{"compound": "monoclinic In₄NP₂As", "space_group": "Pm, #6", "method": "PET-MAD-S 1.6 (machine-learned potential)", "volume [Å³ per atom]": 23.4}
{"compound": "monoclinic In₂Sc₃P₂N₃", "space_group": "C2/m, #12", "method": "DFT-r2SCAN", "mean distance from N to its 6 nearest neighbours [Å]": 2.436, "mean distance from P to its 6 nearest neighbours [Å]": 2.636}
{"compound": "rhombohedral ordered Sn₀.₉Si₀.₁", "space_group": "R3m, #160", "method": "DFT-r2SCAN", "remark": "without LO-TO splitting", "highest zone-center phonon [cm⁻¹]": 324}
{"compound": "cubic TiCu₂Al", "space_group": "F4̄3m, #216", "method": "SOGGA11", "volume [Å³ per atom]": 14.6, "observed": "TiCu2Al (Fm-3m): volume 13.66 Å³/atom (diffraction)"}
{"compound": "rhombohedral GaAl₆P₇", "space_group": "R3m, #160", "method": "PET-OMat-S (machine-learned potential)", "shear modulus (Hill average) [GPa]": 47.68, "Young's modulus (Hill average) [GPa]": 119.6, "elastic constant C11 [GPa]": 153.0, "elastic constant C12 [GPa]": 49.96, "elastic constant C13 [GPa]": 40.13, "elastic constant C33 [GPa]": 163.1}
{"compound": "monoclinic LaZnAl", "space_group": "C2/m, #12", "method": "MS-PBEl", "remark": "doubtful: it includes the strain energy of another functional's geometry", "formation energy [eV per atom]": -0.36}
{"compound": "tetragonal Ba₃Sc₂Cu₂O₅Se₂", "space_group": "I4/mmm, #139", "method": "DFT-PBEsol", "lowest optical phonon at the zone centre (negative if imaginary) [cm⁻¹]": 16.75, "mean electronic relative permittivity": 6.426, "long-wavelength refractive index (mean over directions)": 2.535}
{"compound": "cubic TiMn₂Si", "space_group": "Fm3̄m, #225", "method": "DFT-r2SCAN", "remark": "doubtful", "formation energy [eV per atom]": -0.41}
{"compound": "orthorhombic GaBiS₄", "space_group": "Cmmm, #65", "method": "DFT-r2SCAN", "calculated band gap [eV]": 0.00}
{"compound": "orthorhombic HgBe₃STe₃", "space_group": "Amm2, #38", "method": "vdW-DF2", "hole mass (harmonic mean over directions) [m_e]": 0.180}
{"compound": "W2SnSe3S2Te", "space_group": "Cm", "method": "optPBE-vdW", "energy of mixing from W2SnS5Te and W2SnSe5Te in the Cm structure [meV/atom]": -3.201}
{"compound": "cubic MgZrNi₄", "space_group": "F4̄3m, #216", "method": "vdW-DF-C09", "density of states within about 0.2 eV of the Fermi level [states/eV per atom]": 0.587}
{"compound": "tetragonal CaLaYAg", "space_group": "P4mm, #99", "method": "PET-OMat-S (machine-learned potential)", "formation energy [eV per atom]": -0.14}
{"compound": "orthorhombic Ca₂GeSe₄", "space_group": "Ama2, #40", "method": "r²SCAN+SOC", "remark": "doubtful: it includes the strain energy of another functional's geometry", "formation energy [eV per atom]": -1.42}
{"compound": "SrHfO3", "space_group": "Cmcm", "system": "-2% biaxial strain in the (001) plane", "method": "TPSSh", "calculated band gap [eV]": 4.82, "observed": "unstrained SrHfO3 (cubic perovskite, Pm-3m): band gap 6.1 eV"}
{"compound": "tetragonal ScZrRuAu", "space_group": "P4mm, #99", "method": "rev-vdW-DF2", "remark": "doubtful", "mean Fermi velocity [10⁵ m/s]": 3.759}
{"compound": "α-VIr", "method": "HSE12s", "remark": "without LO-TO splitting", "highest zone-center phonon [cm⁻¹]": 409}
{"compound": "orthorhombic Li₂Ag₂TiS₄", "space_group": "C222, #21", "method": "DFT-PBEsol", "calculated band gap [eV]": 1.41}
{"compound": "Cr2CP2", "space_group": "R-3m", "method": "HSE06+D3(BJ)", "bulk modulus [GPa]": 256}
{"compound": "monoclinic Sn₂TiSe₄Te₂", "space_group": "C2/m, #12", "system": "at 6 GPa", "method": "r²SCAN+D3(BJ)", "volume [Å³ per atom]": 23.7}
{"compound": "YNiSi", "space_group": "P63/mmc", "method": "DFT (LDA)", "remark": "doubtful: it includes the strain energy of another functional's geometry", "formation energy [eV per atom]": -0.84}
{"compound": "tetragonal V₃Se₂", "space_group": "I4/mmm, #139", "method": "r²SCAN+D3(BJ)", "bulk modulus [GPa]": 80}
{"compound": "orthorhombic MgCd₂Zn₃Te₆", "space_group": "Pmm2, #25", "method": "DFT-PBEsol", "formation energy [eV per atom]": -0.45}
{"compound": "fcc Pd", "system": "+0.75% biaxial strain in the (111) plane", "method": "DFT (LDA)", "density of states within about 0.2 eV of the Fermi level [states/eV per atom]": 2.275, "mean Fermi velocity [10⁵ m/s]": 2.888, "Drude plasma energy (mean over directions) [eV]": 7.266, "Drude plasma energy (in the basal plane) [eV]": 7.168, "Drude plasma energy (along c) [eV]": 7.460, "resistivity times mean free path, ρλ (mean over directions) [10⁻¹⁶ Ω m²]": 4.069, "observed": "unstrained Pd (Fm-3m): plasma energy 5.67 eV (from infrared Drude fit, optical), plasma energy 5.46 eV (Drude fit by eye to infrared optical constants), plasma energy 5.5 eV"}
{"compound": "zincblende CdO", "system": "at 3 GPa", "method": "PET-OMat-S (machine-learned potential)", "mean lattice thermal conductivity at 300 K [W/(m K)]": 16.65, "mean lattice thermal conductivity at 300 K with a single isotope of each element [W/(m K)]": 17.43}
{"compound": "tetragonal Ca₂Sn₂SbP", "space_group": "P4mm, #99", "method": "optB88-vdW", "volume [Å³ per atom]": 29.7}
{"compound": "rhombohedral CsRb₂Na₃Bi₂", "space_group": "R3̄m, #166", "method": "DFT-PBEsol", "volume [Å³ per atom]": 43.8}
{"compound": "trigonal CsKLi₂Te₂", "space_group": "P3̄m1, #164", "method": "PBEsol+D3(BJ)", "electron effective mass [electron masses]": 0.47}
{"compound": "rhombohedral NiSnF₆", "space_group": "R3̄, #148", "system": "at 5 GPa", "method": "PBEsol+SOC", "calculated band gap [eV]": 1.41}
{"compound": "triclinic CaIn₂PbI₃Br₃", "space_group": "P1, #1", "method": "PET-OMat-S (machine-learned potential)", "formation energy [eV per atom]": -1.13}
{"compound": "cubic AgCuZnAl", "space_group": "F4̄3m, #216", "method": "DFT-PBEsol", "density of states within about 0.2 eV of the Fermi level [states/eV per atom]": 0.178, "mean Fermi velocity [10⁵ m/s]": 14.50}
{"compound": "CuZn2GaTe4", "space_group": "I-42m", "system": "-0.8% biaxial strain in the (100) plane", "method": "Hartree-Fock", "lowest optical phonon at the zone centre (negative if imaginary) [cm⁻¹]": 59.25}